DFT results

When barium calcium tin oxide (BaCaSn2O6) (space group P4/mmm) is calculated with HSE03, the computed Eg is 2.80 eV.
When magnesium cadmium manganese sulfide (MgCd2MnS4) (space group Pm) (+5.4% [100]/[001] shear strain) is calculated with HSE06, the computed Eg is 2.52 eV.
We ran PBEsol on B3P2Sb (space group Imm2) and found that its computed Eg is 0.49 eV.
When Ba2YTaO6 (space group Fm-3m) is calculated with r2SCAN, the computed Eg is 3.98 eV. Experiment gives it a band gap of 4.6 eV (powder, diffuse reflectance).
We ran PBE on tantalum niobium oxide (TaNbO5) (space group Pmc2_1) (-4.5% strain applied along the [100] axis) and found that its computed Eg is 1.81 eV.
When tetragonal SrZrO3 (space group I4/mcm) is calculated with PBEsol, the computed Eg is 3.71 eV.
We ran vdW-DF-C09 on cadmium silver antimonide (CdAg4Sb2) (space group R-3m) and found that its computed Eg is 0.00 eV.
When Cl12FeRb4Sb (space group P4/mmm) is calculated with PBE (remark: doubtful: the gap is so narrow that the bands may be crossed or inverted), the computed Eg is 0.13 eV.
We ran LDA on magnesium tin zinc oxide (MgSn2ZnO4) (space group P4mm) and found that its computed Eg is 1.38 eV.
We ran optB88-vdW on MoS2Se6W3 (space group P3m1) and found that its computed Eg is 0.64 eV.
When Mg4Sb2Se (space group P4/mmm) (in the unit cell of Mg4As2Se) is calculated with PBEsol, the computed Eg is 0.00 eV.
When lithium nitride (Li3N) (space group P6/mmm) (ε_biax = +1.5% in the (10-10) plane) is calculated with PW91, the computed Eg is 1.05 eV. As measured, unstrained Li3N (P6/mmm) has a band gap of 2.2 eV (300 K).
When SnSiO4 (space group Cmmm) (+1.6% uniaxial strain along [100], other dimensions held) is calculated with PBE0@PBE, the computed Eg is 4.52 eV.
When α-iron(II) sulfate (+1.2% strain applied along the [100] axis) is calculated with HSE03, the computed Eg is 3.49 eV.
We ran r2SCAN+D3(BJ) on cubic arsenic(III) oxide and found that its computed Eg is 4.54 eV. In experiments on it, the band gap is 4.0 eV (senarmontite type).
When scandium indium gallium oxide (Sc2InGaO6) (space group P-6m2) is calculated with HSE06, the computed Eg is 3.76 eV.